Simulation summary

Within PBEsol0, SrCaTi$_2$O$_6$ (I4mm) is found to have a calculated E$_g$ (direct) of 4.240 eV. Cr3Si (Fm-3m) (+1% biaxial strain in the (110) plane) was studied in PBE (remark: doubtful), where its volume per atom equals 12 Å^3/atom. In experiments on unstrained Cr3Si (Pm-3n), the volume is 11.81 Å³/atom (diffraction). AuSrH$_3$ (Pm$\bar{3}$m) was studied in PBEsol, where its N(E) within ~0.2 eV of E$_F$ equals 0.145 states/eV per atom. Within PBE, ordered Sc$_{0.5}$Al$_{0.5}$N (R$\bar{3}$m) ((10$\bar{1}$0) in-plane biaxial strain of +1%) is found to have a calculated band gap of 0.8 eV. Within SevenNet-l3i5 (machine-learned potential), Co$_3$Ni$_2$Pd (P$\bar{3}$m1) is found to have a bulk elastic modulus of 254 GPa. Ba$_3$NiIrO$_6$ (R$\bar{3}$c) was studied in PBE+U, where its highest spin magnetic moment among all atomic sites equals 1.760 μB. Within PBE, LaPdGa$_6$ (P4/mmm) ((110) in-plane biaxial strain of -2.4%) is found to have a volume per atom of 19 Å^3/atom. An ultrathin sheet of ordered WS$_{1.5}$Se$_{0.5}$ was studied in PBEsol, where its lattice parameter a equals 3.177 Å, its lattice parameter b equals 5.497 Å, its mean nearest-neighbour (NN) spacing equals 2.418 Å and its out-of-plane distance between the outermost atoms equals 3.291 Å. MgHgTe10 (C2/m) (at 4 GPa) was studied in PBEsol, where its lattice parameter a equals 10.56 Å, its lattice parameter b equals 7.602 Å, its cell parameter along the c axis equals 8.687 Å, its D$_{calc}$ equals 7.385 g/cc, its mean nearest-neighbour (NN) spacing equals 2.814 Å and its min. Mg–1NN distance equals 2.879 Å. manganese(II) sulfide (P6$_3$/mmc) (ε = -2.4% along [11$\bar{2}$0], all other strain components zero) was studied in PBE, where its highest spin magnetic moment among all atomic sites equals 3.738 μB. Experimentally, unstrained MnS (α, Fm-3m) has an ordered moment of 5 μB (for Mn, low temperature, neutron diffraction). Al$_5$InSb$_4$As$_2$ (Cm) was studied in LDA, where its formation energy equals -0.2 eV atom⁻¹. Within r2SCAN, CdZnSSe (P3m1) is found to have a calculated band gap of 1.3 eV. When Cd0.5Zn0.5S0.5Se0.5 (wurtzite, P63mc) is measured, the band gap is 2.45 eV (film, 300 K, optical transmission). Within r2SCAN, Cd$_2$GaTaBi$_4$ (Pmm2) is found to have a lowest zone-center optical phonon frequency (negative if imaginary) of 16.56 cm⁻¹. NbMo$_3$N$_4$ (P6$_3$mc) (pressurized to 5 GPa) was studied in WC, where its N(E) within ~0.4 eV of E$_F$ equals 0.441 states/eV per atom. CaAl$_2$ (I4/mmm) was studied in PBEsol (remark: without LO-TO splitting), where its maximum zone-center phonon frequency (no LO-TO splitting) equals 267 cm⁻¹. Within PBEsol, AuAlHf$_2$O$_6$ (Pmm2) (pressurized to 5 GPa) is found to have a volume per atom of 13 Å^3/atom. ordered Hf$_{0.5}$Zr$_{0.5}$O$_2$ (I$\bar{4}$m2) was studied in LDA, where its formation energy equals -3.9 eV atom⁻¹. ordered InSb$_{0.5}$As$_{0.5}$ (P$\bar{4}$m2) was studied in r2SCAN+D3(BJ), where its calculated band gap equals 0.0 eV. Experiment gives InSb0.5As0.5 (alloy, zinc blende, F-43m) a band gap of 0.11 eV (film, 5 K, magneto-infrared transmission). Within LDA, an ultrathin sheet of CoWS$_2$Br$_2$ (remark: doubtful) is found to have a magnetic moment of 0.1 μB per atom. Within PBE, CaMn2O3 (Cmmm) is found to have a volume per atom of 12 Å^3/atom. CuCdO$_2$ (P3m1) (lattice parameters set to CuZnO$_2$ values) was studied in rSCAN, where its N(E) within ~0.2 eV of E$_F$ equals 0.739 states/eV per atom and its Fermi-surface average of v$_F$ equals 1.839 10⁵ m/s. Ba$_3$Al$_2$TiO$_8$ (Cm) ((001) in-plane biaxial strain of -0.5%) was studied in PBEsol, where its strain-induced change in total energy equals 0.403 meV per atom and its avg. in-plane stress (+ = tension) equals -0.767 GPa. Within PBE, GaIn$_2$N$_3$ (P$\bar{3}$m1) is found to have an isotropic shear modulus μ (Hill approximation) of 76.02 GPa, a VRH Young's modulus of 198.7 GPa, an elastic stiffness constant C$_{11}$ of 280.9 GPa, an elastic stiffness constant C$_{12}$ of 148.7 GPa and an elastic stiffness constant C$_{13}$ of 81.30 GPa. CaRuO$_2$Te (P4/mmm) was studied in PBEsol (remark: doubtful), where its highest spin magnetic moment among all atomic sites equals 0.006 μB.